Simulation summary

According to PBEsol, a nanosheet of CuSnO2 has a work function Φ of 5.02 eV.
At the CHGNet 0.3.0 (machine-learned potential) level, Cd5ZnS6 (P3m1) (-0.5% biaxial strain in the (0001) plane) shows a cell volume per atom of 25.2 Å3/atom.
According to PBEsol, Nb2CN (Imm2) has a cell volume per atom of 10.9 Å3/atom.
At the PBEsol level, ZnGeO3 (R32) shows a cell volume per atom of 9.9 Å3/atom.
According to PBE, a nanosheet of GeSe has a unit-cell parameter a of 3.665 Å, an average nearest-neighbour interatomic distance of 2.564 Å and a thickness d from the bottommost to the topmost atom of 1.448 Å.
According to PBE0@PBE, SnZnO2 (P4mm) has a calculated Eg of 2.89 eV.
According to WC, Na2SO4-V has an electron band mass of 0.51 m₀.
According to PBE, MgIrAs2 (R3m) (6 GPa) has a unit-cell parameter a of 3.989 Å, a unit-cell edge length c of 19.41 Å, a theoretical density of 6.825 g cm⁻³, an average nearest-neighbour interatomic distance of 2.387 Å, a shortest Ir–neighbor distance in the first coordination shell of 2.334 Å and a distance from Ir to its farthest first-shell neighbor of 2.357 Å.
According to MACE-MPA-0 (machine-learned potential), PtNiSi2 (Pmc21) (+2% uniaxial strain along [010]) has a strain energy per atom of 2.341 meV per atom and an applied uniaxial stress (σ > 0 for tension) of 2.729 GPa.
At the r²SCAN level, MgCd2ZnS4 (R3m) shows a unit-cell parameter a of 4.025 Å, a unit-cell edge length c of 39.74 Å, a theoretical density of 3.957 g cm⁻³ and an average nearest-neighbour interatomic distance of 2.429 Å.
According to r²SCAN, In2AlGaN3As (Amm2) has a cell volume per atom of 15.9 Å3/atom.
According to PBE, rock-salt ZrC (Fm-3m) (remark: without LO-TO splitting) has a top zone-centre optical mode of 416 cm⁻¹. Experimentally, it has a zone-centre TO phonon of 13 THz (zone-centre optical mode, TO and LO not distinguished).
According to r²SCAN, Mn2PdAg3O6 (C2/m) has a magnetization M of 0.00 μ_B/atom.
According to r²SCAN, BaSrZr2O6 (Amm2) (remark: doubtful: it includes the strain energy of another functional's geometry) has an enthalpy of formation of -3.61 eV atom⁻¹.
According to LDA, akimotoite (MgSiO3) (R-3) has an arithmetic mean of the Voigt and Reuss shear moduli of 133.7 GPa, a Young's modulus (Voigt–Reuss–Hill average) of 332.2 GPa, a C11 of 461.8 GPa, a C12 of 155.3 GPa and a C13 of 88.28 GPa. Experiment gives it a shear modulus of 132 GPa (ilmenite, 298 K, Voigt-Reuss-Hill average), a C11 of 472 GPa (ilmenite structure, 298 K), a C12 of 168 GPa (ilmenite, single crystal) and a C13 of 70 GPa (ilmenite structure, 298 K). Experiment gives MgSiO3 (phase not stated) a Young's modulus of 90 GPa (ceramic).
At the r²SCAN level, Ti2Co2GeSi (P-6) (+3% uniaxial strain along [0001], other dimensions held) shows an average nearest-neighbour interatomic distance of 2.423 Å, a shortest Ti–neighbor distance in the first coordination shell of 2.597 Å and a distance from Ti to its farthest first-shell neighbor of 3.142 Å.
According to PBE+U, Sr2Cr3O8 (C2/m) has an enthalpy of formation of -2.49 eV atom⁻¹.
According to PBEsol, ordered Sn0.25Si0.75O2 (P2/m) (biaxially strained by -1.6% in the (001) plane) has a calculated Eg of 3.16 eV.
According to PBEsol, TaNb2VO10 (Pm) (-1.5% uniaxial strain along [100], other dimensions held) has an average nearest-neighbour interatomic distance of 1.832 Å, a shortest Ta–neighbor distance in the first coordination shell of 1.886 Å and a distance from Ta to its farthest first-shell neighbor of 2.169 Å.
According to PW91, PbHF (F-43m) has a calculated Eg of 0.16 eV.
According to PBEsol, Sn2GeSe3 (P-3m1) (biaxially strained by -1.5% in the (10-10) plane) has a unit-cell edge length c of 9.960 Å, a theoretical density of 6.244 g cm⁻³, an average nearest-neighbour interatomic distance of 2.867 Å, a shortest Ge–neighbor distance in the first coordination shell of 2.799 Å, a distance from Ge to its farthest first-shell neighbor of 2.822 Å and an out-of-plane strain normal to (10-10) of 1.325 %.
According to PBEsol, ZrZn (Pm-3m) has a density of states within about 0.2 eV of the Fermi energy of 0.278 states/eV per atom and an average vF of 3.325 10⁵ m/s.
At the PBEsol level, CoP4 (Immm) (6 GPa) shows a unit-cell parameter a of 3.165 Å, a lattice constant b of 4.699 Å, a unit-cell edge length c of 8.868 Å, a theoretical density of 4.604 g cm⁻³, an average nearest-neighbour interatomic distance of 2.299 Å and a shortest Co–neighbor distance in the first coordination shell of 2.299 Å.
At the SevenNet-l3i5 (machine-learned potential) level, Nb5Al2C3 (R-3m) shows a cell volume per atom of 14.1 Å3/atom.
According to SevenNet-0 (machine-learned potential), FeCoPdIr (Pmmm) has an arithmetic mean of the Voigt and Reuss shear moduli of 52.80 GPa, a Young's modulus (Voigt–Reuss–Hill average) of 142.3 GPa, a Hill-averaged Poisson ratio of 0.348, a longitudinal acoustic velocity (polycrystalline average) of 4.158 km s⁻¹, a polycrystalline shear wave velocity of 2.008 km s⁻¹ and a Debye temperature from elastic wave velocities of 285.0 K.
According to SevenNet-0 (machine-learned potential), PtPdGeSi (Pmn21) ([001] axis strained uniaxially by +2%) has a cell volume per atom of 16.0 Å3/atom.
According to LAK, Hf2Ti2VN5 (I4/mmm) (remark: doubtful: it includes the strain energy of another functional's geometry) has an enthalpy of formation of -1.62 eV atom⁻¹.
At the PBE level, Na2Se (P63/mmc) shows a bulk modulus B0 of 24 GPa.
According to rSCAN, W2Ti (I4/mmm) has a density of states within about 0.2 eV of the Fermi energy of 0.913 states/eV per atom and an average vF of 4.371 10⁵ m/s.
At the RPBE level, LiHF2 (R-3m) shows a cell volume per atom of 9.7 Å3/atom.
At the PET-OMat-S (machine-learned potential) level, MnCo6Ni5 (P3m1) shows a C44 of 74.37 GPa.
At the PBEsol level, MgSiAs2 (R-3m) (biaxially strained by +1% in the (0001) plane) shows a calculated Eg of 0.00 eV. Experimentally, unstrained MgSiAs2 (I-42d) has an optical gap of 1.83 eV (at an unstated temperature).